Simulation summary

zinc-blende InSb in F-43m / DFT-r2SCAN / formation enthalpy -0.2 eV/atom [experimental value: formation enthalpy -30.5 kJ/mol (zincblende, 300 K)]
MoReS4 in Cm / DFT (LDA) (remark: doubtful: it includes the strain energy of another functional's geometry) / formation enthalpy -0.8 eV/atom
Ga6P3Sb2As in C2 / PET-OMAD-S (machine-learned potential) / formation enthalpy -0.2 eV/atom
ScAl2InO6 in R3 / DFT-r2SCAN (remark: doubtful: it includes the strain energy of another functional's geometry) / formation enthalpy -3.0 eV/atom
SnCSi4 in Cm / LAK (remark: doubtful: it includes the strain energy of another functional's geometry) / formation enthalpy 0.5 eV/atom
monoclinic Ga2S3 in Cc / DFT-PBE / formation enthalpy -0.7 eV/atom [experimental value: formation enthalpy -516 kJ/mol (298 K, thermochemical tables)]
Mg6AlSn in P-6m2 / DFT-r2SCAN / formation enthalpy 0.0 eV/atom
Ca6Ag6As5P in P-6 / DFT (LDA) (remark: doubtful: it includes the strain energy of another functional's geometry) / formation enthalpy -0.9 eV/atom